SevenNet-0 (machine-learned potential) gives tantala (Ta2O5) (Cmmm, #65) (at 9 GPa) (remark: without LO-TO splitting) a top zone-centre optical mode of 880 cm-1. HSE predicts that Cd2GeTe4 (I-4) has a formation energy from the elements of -0.36 eV per atom. r2SCAN+rVV10+SOC gives LaRhSn3 (I4mm, #107) a volume of 24.7 A^3/atom. rSCAN gives KAuS3 (C2/c, #15) (remark: doubtful: it includes the strain energy of another functional's geometry) a formation energy from the elements of -0.52 eV per atom. When unstrained ZnTe (F-43m) is measured, the density is 5.636 g/cm³ (300 K). r²SCAN gives zinc telluride (ZnTe) (F-43m, #216) (+1.2% uniaxial strain along [110]) a ρ_calc of 5.584 g/cm3, a nearest-neighbor distance averaged over all atoms of 2.648 Å, a minimum distance from Te to its nearest neighbors of 2.648 Å, a longest Te–X distance (X = first-shell neighbor) of 2.655 Å and a mean ε_trans of -0.335 %. GGA-PBEsol gives TaZnAl2 (I4/mmm, #139) a formation energy from the elements of -0.19 eV per atom. GGA-PBEsol predicts that K3WS4 (I-43m) has an average DOS within approximately ±0.4 eV of the Fermi level of 0.523 states/eV per atom, an elastic constant C11 of 44.64 GPa, an elastic constant C12 of 5.28 GPa and an elastic constant C44 of -3.22 GPa. GGA-PBEsol predicts that MgGaAlSeSTe2 (P1, #1) (+1.5% biaxial strain in the (010) plane, other dimensions held) has a total (electronic + ionic) dielectric constant of 10.1. SCAN+rVV10 predicts that TiTa2C2 (Immm, #71) has a formation energy from the elements of -0.71 eV per atom. SevenNet-0 (machine-learned potential) predicts that CsAuICl (Cm) (remark: doubtful: it relaxed to a cell whose proportions differ from the given one's by over 8%; without LO-TO splitting) has a top zone-centre optical mode of 301 cm-1. HSE gives YNi2Ga2C (P4/mmm, #123) a formation energy from the elements of -0.34 eV per atom. When unstrained HfO2 (monoclinic, P21/c) is measured, the smallest direct gap is 5.61 eV (powder, 300 K, diffuse reflectance). r2SCAN0 gives ferroelectric orthorhombic hafnia (-4.5% uniaxial strain along [001]) a calculated min. direct gap of 7.223 eV. When unstrained CsCuC2 (P42/mmc) is measured, the highest zone-centre phonon is 1945 cm⁻¹ (powder, Raman). GGA-PBEsol gives CsCuC2 (P42/mmc) (+1.5% uniaxial strain along [110], other dimensions held) (remark: without LO-TO splitting) a top zone-centre optical mode of 1928 cm-1. optB86b-vdW predicts that Ag2Al (Cmmm, #65) has an average DOS within approximately ±0.2 eV of the Fermi level of 0.263 states/eV per atom. GGA-PBEsol predicts that Ag2CuGaF6 (C2/m, #12) has a hole eff. mass (directional harmonic avg.) of 2.759 m_e, an isotropic shear modulus μ (Hill approximation) of 17.77 GPa, a VRH-averaged elastic modulus E of 48.16 GPa, a ν (Hill average) of 0.355, a polycrystalline longitudinal elastic wave velocity vl of 3.726 km/s and a shear sound speed (polycrystalline) of 1.766 km/s. PET-OMAD-S (machine-learned potential) gives HfCd (P4/nmm, #129) a volume of 20.7 A^3/atom. PET-OMAD-S (machine-learned potential) gives Sn4SiGe5 (R3m) (at 0.5 GPa) (remark: without LO-TO splitting) a top zone-centre optical mode of 362 cm-1. Measurements on TeO3 (R-3c) at ambient pressure find a = 4.901, c = 13.03 Å (powder X-ray diffraction) and a density of 5.07 g/cm³. r²SCAN gives beta-tellurium trioxide (at 2 GPa) an a of 4.894 Å, a unit-cell edge length c of 13.05 Å, a ρ_calc of 6.465 g/cm3, a nearest-neighbor distance averaged over all atoms of 1.910 Å, a minimum distance from O to its nearest neighbors of 1.910 Å and a longest O–X distance (X = first-shell neighbor) of 1.910 Å. HSE gives Ti2GaSn (I-4m2) a ΘD (elastic) of 420.9 K. LDA predicts that L12-ordered NiPt3 has a volume of 13.8 A^3/atom. optB88-vdW predicts that Ti3Os (Immm, #71) has an average DOS within approximately ±0.2 eV of the Fermi level of 1.140 states/eV per atom and a mean Fermi velocity ⟨vF⟩ of 2.691 10⁵ m/s. PET-MAD-S 1.6 (machine-learned potential) predicts that Cs2PbCl2At2 (I4/mmm, #139) (+2% uniaxial strain along [110]) has a volume of 46.2 A^3/atom. LDA predicts that Li2TiN2 (P-3m1) has a calculated min. direct gap of 1.454 eV. In the lab, MgS (B1, Fm-3m) shows a refractive index of 2.271 (at 589 nm). HSE06+BSE predicts that wurtzite magnesium sulphide (started as wurtzite) has a refractive index n at 589 nm with electron-hole interaction of 2.266.